Within HSE, RbY(SeO3)Cl2 [P-1] is found to have a computed band gap of 5.9 eV.

Within HSE, RbCrSe2 [R-3m] is found to have a computed band gap of 1.6 eV.

Within r2SCAN+U, KMgCrF6 [P-31c] is found to have a computed band gap of 4.2 eV.

Within HSE, MnHf3Se8 [R-3m] is found to have a computed band gap of 0.0 eV.

Within HSE, Tl2ReCl5F [I4mm] is found to have a computed band gap of 2.8 eV.

Within HSE, marcasite-type RuP2 [Pnnm] is found to have a computed band gap of 1.1 eV. When RuP2 (Pnnm) is measured, the band gap is 1.0 eV (powder, 300 K, handbook value).

Within HSE, Rb2NaWF6 [Fm-3m] is found to have a computed band gap of 3.2 eV.

Within HSE, La6MnGe2S14 [P3] is found to have a computed band gap of 2.5 eV.

Within r2SCAN+rVV10, Sn(BF4)F [Cc] is found to have a computed band gap of 5.1 eV.

Sc3Mo2Ge4 [Pnma] was studied in r²SCAN, where its computed band gap equals 0.0 eV.

C16H13BrO2S [P-1] was studied in r2SCAN+rVV10, where its computed band gap equals 2.8 eV.

Within HSE, LaAgSbF [P4/nmm] is found to have a computed band gap of 0.2 eV.

Within HSE, Ba3WO5Cl2 [Cmcm] is found to have a computed band gap of 5.1 eV.

LiGdHgPb [F-43m] was studied in HSE, where its computed band gap equals 0.0 eV.

Within HSE, RbSr2AtO6 [R-3] is found to have a computed band gap of 3.0 eV.

C3H7ClN8 [P-1] was studied in HSE, where its computed band gap equals 5.2 eV.